Hf8VMo (P21/m) (2 + 2 superlattice) was studied in HSE06, where its magnetic moment equals 0.2 μB per atom. Within HSE06, HfFeAg4 (F-43m) is found to have a formation energy per atom of 0.4 eV/atom. Within mBEEF, ordered HfNbCSe0.5S0.5 (P-6m2) (superlattice, 1/1 stacking) is found to have an electronic density of states near the Fermi level (within about 0.4 eV) of 0.339 states/eV per atom. Within OFR2, Zr2TaBi (P4/mmm) is found to have an electronic density of states near the Fermi level (within about 0.4 eV) of 0.684 states/eV per atom. Within r2SCAN, PtPdFe3 (I4mm) is found to have an electronic density of states near the Fermi level (within about 0.4 eV) of 0.634 states/eV per atom, an electron spin polarization in an energy window around E_F of -57.64 % and a largest single-site spin moment (m_max) of 3.051 μ_B. ordered Cs1.5Rb0.5Sn2BiSb (Cm) (superlattice, 1/1 stacking) was studied in r2SCAN, where its theoretical density equals 5.299 g/cm3, its mean nearest-neighbour distance equals 3.253 Å, its cell length a equals 29.39 Å, its unit cell dimension b equals 4.558 Å, its c lattice constant equals 7.869 Å and its β (conventional cell) equals 105.5 degrees. ordered Hf0.5Ti0.5W2N (P21/m) (superlattice, 2/2 stacking) was studied in PBEsol, where its atomic volume equals 13 A^3/atom. orthorhombic TiNiSi was studied in PBEsol, where its atomic volume equals 13 A^3/atom. In experiments on it, the volume is 13.19 Å³/atom (diffraction). Within AM05, VRu3 (Pm-3m) (remark: doubtful: it includes the strain energy of another functional's geometry) is found to have a formation energy per atom of -0.1 eV/atom. Within PBEsol+DMFT, TaTiCo2 (Pmmm) (superlattice, 3/3 stacking) is found to have a calculated bandgap energy of 0.0 eV. Within r2SCAN, L21 TaNi2Al is found to have a theoretical density of 10.34 g/cm3, a mean nearest-neighbour distance of 2.570 Å, a cell length a of 5.935 Å and an avg. distance from Ni to its 8 NNs of 2.570 Å. In the lab, it shows a = 5.949 Å (Cu2MnAl type). CrPt (P4/mmm) was studied in PBEsol, where its atomic volume equals 13 A^3/atom.